At the r2SCAN level, Mg substituting for Ca (site 3 of 3) in SrCa3Cu4 in P3m1 (1 in 12) shows a lattice parameter along the a axis of 4.155 Å, a c of 14.63 Å, a ⟨d⟩ from the doped site to its 6 NNs of 2.836 Å and a relative change in volume per atom of -1.563 %.

According to r2SCAN, a Mn dopant on a Mo site (Mn_Mo) (site 1 of 3) in rhombohedral WMo7 in R-3m (1 in 28) has a lattice parameter along the a axis of 8.907 Å, a c of 10.91 Å, a ⟨d⟩ from the doped site to its 8 NNs of 2.745 Å and a relative change in volume per atom of -0.386 %.

According to HSE06, monoclinic dilead molybdate in C2/m has a lattice parameter along the a axis of 14.33 Å, a lattice parameter b of 5.869 Å and a c of 7.451 Å. When Pb2MoO5 (C2/m) is measured, a = 14.222, b = 5.785, c = 7.326 Å (single crystal, single-crystal X-ray diffraction, on the paper's own axes).

At the r2SCAN level, tetragonal V4Cr3Ir in P4/mmm shows a lattice parameter along the a axis of 4.136 Å and a c of 5.861 Å.

At the r2SCAN level, a Sb dopant on a Ge site (Sb_Ge) in orthorhombic TiGeO4 in P21212 (1 in 8) shows a lattice parameter along the a axis of 4.457 Å, a lattice parameter b of 4.850 Å, a c of 5.457 Å, a ⟨d⟩ from the doped site to its 6 NNs of 1.980 Å and a relative change in volume per atom of 1.624 %.

At the r2SCAN level, Ga substituting for Si in LaMn2BSi2 in P4/mmm (1 in 8) shows a lattice parameter along the a axis of 3.997 Å, a c of 5.552 Å, a ⟨d⟩ from the doped site to its 6 NNs of 2.601 Å and a relative change in volume per atom of 1.085 %.

At the r2SCAN level, monoclinic manganese carbonate in P2/c (remark: not the ground state) shows a lattice parameter along the a axis of 3.808 Å, a lattice parameter b of 4.782 Å and a c of 6.082 Å.

According to r2SCAN, a Li dopant on a Ti site (Li_Ti) (6-fold site) in Ti3C2Si MAX phase (5.56% Li) has a lattice parameter along the a axis of 3.076 Å, a c of 17.70 Å, a ⟨d⟩ from the doped site to its 6 NNs of 2.275 Å and a relative change in volume per atom of 0.638 %.

At the PBEsol level, a Bi dopant on an Ag site (Bi_Ag) in orthorhombic AgCNS (1 in 8) shows a lattice parameter along the a axis of 7.644 Å, a lattice parameter b of 10.79 Å, a c of 3.997 Å, a mean nearest-neighbor distance d_NN of the dopant site of 2.356 Å and a relative change in volume per atom of 4.238 %.

According to r2SCAN, a Sr dopant on a Nb site (Sr_Nb) in C15 NbCr2 in Fd-3m (1 in 8) has a lattice parameter along the a axis of 6.978 Å, a ⟨d⟩ from the doped site to its 16 NNs of 2.975 Å and a relative change in volume per atom of 2.814 %.

At the r2SCAN level, a Nb dopant on a Mo site (Nb_Mo) (next to 4 Se and 2 Te) in a sheet of Mo2VSe5Te (1 in 6) shows a lattice parameter along the a axis of 3.379 Å, a lattice parameter b of 17.59 Å, a thickness between the outermost atoms of 3.570 Å, a ⟨d⟩ from the doped site to its 6 NNs of 2.641 Å and a ΔA_atom/A_atom of 0.862 %.

At the PBEsol level, rhombohedral LaY2Fe9 in R-3m shows a lattice parameter along the a axis of 5.036 Å and a c of 23.99 Å.

At the PBEsol level, a Cu dopant on a Co site (Cu_Co) (next to 4 Co, 4 Mn and 4 Ni) in tetragonal Mn2Co3Ni3 in P4mm (16.7% Cu) shows a lattice parameter along the a axis of 3.496 Å, a c of 6.914 Å, a ⟨d⟩ from the doped site to its 12 NNs of 2.467 Å and a relative change in volume per atom of 0.403 %.

According to r²SCAN+D3(BJ), HfSnS4 in P3m1 has a lattice parameter along the a axis of 3.645 Å and a c of 23.82 Å.

According to r2SCAN, a Se dopant on a S site (Se_S) (site 2 of 2) in rhombohedral ScIn3S6 in R3 (1 in 18) has a lattice parameter along the a axis of 6.582 Å, a c of 17.75 Å, a ⟨d⟩ from the doped site to its 4 NNs of 2.716 Å and a relative change in volume per atom of 0.693 %.

At the r2SCAN level, a Mo dopant on a vanadium site (Mo_V) in tetragonal rutile vanadium dioxide (1 in 8) shows a lattice parameter along the a axis of 4.573 Å, a c of 2.869 Å, a ⟨d⟩ from the doped site to its 6 NNs of 1.926 Å and a relative change in volume per atom of 2.841 %.

According to r2SCAN, As substituting for C in Si5C in P2/m (1 in 4) has a lattice parameter along the a axis of 6.297 Å, a lattice parameter b of 3.729 Å, a c of 8.909 Å, a mean nearest-neighbor distance d_NN of the dopant site of 2.001 Å and a relative change in volume per atom of 5.588 %.

According to r2SCAN, cubic MgPdAuZn in F-43m has a lattice parameter along the a axis of 6.284 Å, a density ρ of 10.52 g/cm³, a mean nearest-neighbour distance of 2.721 Å and a shortest interatomic distance of 2.721 Å.

At the r2SCAN level, a Zn dopant on a Ge site (Zn_Ge) in A15 niobium-germanium (1 in 8) shows a lattice parameter along the a axis of 5.147 Å, a ⟨d⟩ from the doped site to its 12 NNs of 2.900 Å and a relative change in volume per atom of 0.041 %.

At the HSE06 level, a Bi dopant on a Se site (Bi_Se) (site 1 of 2) in orthorhombic BeZnSe2 in Pna21 (1 in 16) shows a lattice parameter along the a axis of 6.580 Å, a lattice parameter b of 7.753 Å, a c of 6.373 Å, a ⟨d⟩ from the doped site to its 4 NNs of 2.565 Å and a relative change in volume per atom of 2.258 %.

At the r2SCAN level, a Zn dopant on a Co site (Zn_Co) (site 1 of 6) in trigonal Co6Ni7Cu in P3m1 (4.17% Zn) shows a lattice parameter along the a axis of 2.470 Å, a c of 28.35 Å, a ⟨d⟩ from the doped site to its 12 NNs of 2.484 Å and a relative change in volume per atom of 0.339 %.

At the r2SCAN level, a P dopant on a S site (P_S) in tetragonal Zn4STe3 in I-42m (1 in 4) shows a lattice parameter along the a axis of 5.904 Å, a c of 11.92 Å, a ⟨d⟩ from the doped site to its 4 NNs of 2.311 Å and a relative change in volume per atom of -0.317 %.

At the r2SCAN level, Cd substituting for Cu in PtNiCuAl3 in P3m1 (1 in 6) shows a lattice parameter along the a axis of 4.218 Å, a c of 5.177 Å, a ⟨d⟩ from the doped site to its 14 NNs of 2.810 Å and a relative change in volume per atom of 1.999 %.

At the r2SCAN level, a Mn dopant on a Co site (Mn_Co) in cubic ZrCo2Zn in Fm-3m (1 in 16) (remark: doubtful) shows a lattice parameter along the a axis of 6.079 Å, a ⟨d⟩ from the doped site to its 8 NNs of 2.701 Å and a relative change in volume per atom of 4.885 %.